Computed values

| Compound | Symmetry | System | observed | Method | Atomic volume [Å3/atom] |
|---|---|---|---|---|---|
| Al5Mn3 | P4/mmm, #123 | - | - | rMS-RPBEl | 13.2 |
| CuMgKSe2 | P2/c, #13 | - | - | PBEsol | 25.5 |
| L21 InPd2Mn | - | +1% biaxial strain in the (001) plane | - | r2SCAN | 16.2 |
| Bi2OS2 | P4/nmm | - | - | rev-vdW-DF2 | 22.0 |
| Ag3Ni4 | I4/mmm, #139 | - | - | EAM (force field) | 14.0 |
| Be3HgS4 | P-43m | - | - | r2SCAN | 17.0 |
| Sn2Zn2Ag4SOTe6 | Cm, #8 | - | - | PBEsol | 27.3 |
| Pt4Se | P-42_1c, #114 | - | - | MS-PBEl | 15.8 |
| Cr4W4Ta | I4/mmm, #139 | at 12 GPa | - | PBEsol | 13.5 |
| Ti4CN | I-4m2 | - | - | N12 | 12.5 |
| RhNiCo2W2 | C2, #5 | - | - | r2SCAN | 12.6 |
| C4H4N8 | P2_1/c, #14 | at 1 GPa | C4H4N8 (P21/c) at ambient pressure: volume = 10.39 Å³/atom (93 K, diffraction) | rVV10 | 9.6 |
| CoZn8 | P-62m | - | - | PBEsol | 13.5 |
| D022 NbAl3 | I4/mmm | +1% biaxial strain in the (110) plane | - | r2SCAN | 16.0 |
| Al4AgMn3 | Pmmm, #47 | - | - | PBEsol | 13.1 |
| LiLuNiSi | F-43m | - | - | LAK | 14.5 |
| InHf4C2Sb | P-6m2, #187 | at 2.5 GPa | - | SevenNet-l3i5 (machine-learned potential) | 17.4 |
| GaZr4Si | I422, #97 | - | - | r2SCAN+SOC | 19.9 |
| C18H16N4O2 | P-1, #2 | at 6 GPa | C18H16N4O2 (P-1) at ambient pressure: volume = 9.43 Å³/atom (293 K, diffraction) | HSE06+D3(BJ) | 7.2 |
| Ti4CuAl | P4/mmm | +0.75% biaxial strain in the (110) plane | - | MACE-MPA-0 (machine-learned potential) | 16.1 |
| Rh8Al5Ga3 | P1 | P1 order with 50% unlike pairs | - | r2SCAN | 13.8 |
| ReRh3As4 | Pm, #6 | -1% biaxial strain in the (001) plane | - | PET-OMAD-S (machine-learned potential) | 15.3 |
| Cu2O | Imma | - | Cu2O (Pn-3m): volume = 12.97 Å³/atom (diffraction) | SevenNet-l3i5 (machine-learned potential) | 12.8 |
| InWN3 | Pmc21 | - | - | PBEsol | 12.3 |
| C10H6Cl2N2S2 | P-1 | at 3 GPa | C10H6Cl2N2S2 (P-1) at ambient pressure: volume = 12.72 Å³/atom (153 K, diffraction) | PET-OMAD-S+D3(BJ) (machine-learned potential) | 10.2 |
| PbHgSe2 | P-4m2, #115 | - | - | PBEsol | 33.6 |
| AlCuS2 | Fdd2, #43 | - | AlCuS2 (I-42d): volume = 18.38 Å³/atom (diffraction) | r2SCAN | 18.3 |
| BiCs3Br6 | Fm-3m, #225 | - | - | r2SCAN+D4 | 47.3 |
| Ti4Zr2NbScAs4 | Amm2, #38 | - | - | MACE-MPA-0 (machine-learned potential) | 17.2 |
| CS2 | Cmce, #64 | - | - | r2SCAN+D4 | 26.1 |
| Al4Co2Sc3 | P-6, #174 | no spin | - | r2SCAN-L | 16.3 |
| WHf2Se3Te3 | P3m1, #156 | - | - | vdW-DF3-opt1 | 25.2 |